With r2SCAN, we obtain for InNbWN4 (space group Pmma) (remark: the magnetic order is undecided) a max. atomic moment of 0.20 Bohr magnetons, a magnetic polarization J of 0.00 T, a modulus of the electron spin polarization P(EF) of 0.00 % and an energy by which FM order is favored over the best competing order of -4 meV per magnetic atom.
With r²SCAN+rVV10, we obtain for cubic aluminum phosphide an atomic volume of 20.5 A^3/atom.
Calculations on SnYNa (space group P4/nmm) with HSE06 yield a calculated VBM–CBM gap of 0.00 eV.
Calculations on ReSc2 (space group Pm) with r2SCAN yield a ρ of 7.23 g/cm³, an E_hull (compound itself excluded from the hull) of 49 meV/atom, an E_coh of 5.34 eV/atom and a total density of states (TDOS) at EF of 0.76 per eV per atom.
Calculations on Bi3Sb5Te2Se7S3 (space group P21/m) with r²SCAN+rVV10 yield a formation enthalpy of -0.29 eV/atom.
Calculations on W3Sr (space group Immm) with r2SCAN (remark: the magnetic order is undecided) yield a max. atomic moment of 0.25 Bohr magnetons, a magnetic polarization J of 0.01 T and a modulus of the electron spin polarization P(EF) of 1 %.
Calculations on a (100) slab of Sn4PoSe3 (space group Pm-3m) with r²SCAN+rVV10 yield a surface energy γ of 0.24 J/m2.
With r2SCAN, we obtain for HfNbNi2 (space group Pmmn) a formation enthalpy of -0.30 eV/atom.
Calculations on InKSe2 (space group R-3m) with r2SCAN yield a calculated VBM–CBM gap of 1.66 eV. Measurements on InKSe2 (C2/c) find an optical gap of 2.71 eV (at an unstated temperature, from a Tauc plot of absorption, on a film).
Calculations on TcTiO4 (space group P21/c) with r²SCAN+U yield a formation enthalpy of -2.53 eV/atom.
With r²SCAN+rVV10, we obtain for bismuth niobate (space group P2/c) a magnetization M of 0.00 μ_B/atom.
With r2SCAN, we obtain for a (100) slab of Ru3Tc (space group Pmma) a work function Φ of 4.82 eV.
Calculations on praseodymium trihydride (space group Pnnm) with HSE06 yield a HSE06 bulk modulus of 79 GPa, a modulus of rigidity from HSE06 of 44 GPa and an E (HSE06) of 112 GPa.
With PBEsol, we obtain for AgPd5Ni3 (space group I4mm) a ρ of 11.17 g/cm³, an E_hull (compound itself excluded from the hull) of 31 meV/atom and a total density of states (TDOS) at EF of 1.42 per eV per atom.
With r2SCAN, we obtain for a (111) slab of CsCl-type ReTi a work function Φ of 4.11 eV.
Calculations on the (10-14) surface of LiBaLaTeO6 (space group R3) with r²SCAN+rVV10 yield a surface energy γ of 1.08 J/m2.